Simulation summary

Compound; Symmetry; Functional; Remark; Computed E_g [eV]; measured
IrSeI; No. 12; r²SCAN+D4; -; 1.00; -
Li4PtN2; Immm; HSE06; -; 1.64; -
CdAs2P2; No. 14; r2SCAN; -; 0.20; -
Ni2LaP4; No. 139; r2SCAN; -; 0.00; -
Dy6O10; No. 12; HSE06; 4f levels left out; 5.50; -
LiAlC2N4; No. 12; HSE06; -; 4.75; -
BaGeOS2; No. 19; PBE; -; 3.01; BaGeOS2 (orthorhombic): band gap 4.43 eV
AlRbC4; No. 180; r2SCAN; -; 4.49; -
HgSO4; C2/c; r²SCANh; -; 3.70; HgSO4 (Pmn21): band gap 4.13 eV (298 K, UV-Vis-NIR transmittance)
AlAuS2; No. 166; HSE06; -; 2.43; -
Mn3GaAs; P4/nmm; r2SCAN; -; 0.00; -
Be2ZnN2; No. 166; HSE06; -; 1.72; -
Se5S3Br4; No. 8; HSE06; -; 2.12; -
hexagonal VBaSe3; -; PBE; -; 0.00; -
Cu2RbCl3; No. 63; HSE06; -; 3.55; -
Pb3Zr5O; No. 193; PBEsol; -; 0.00; -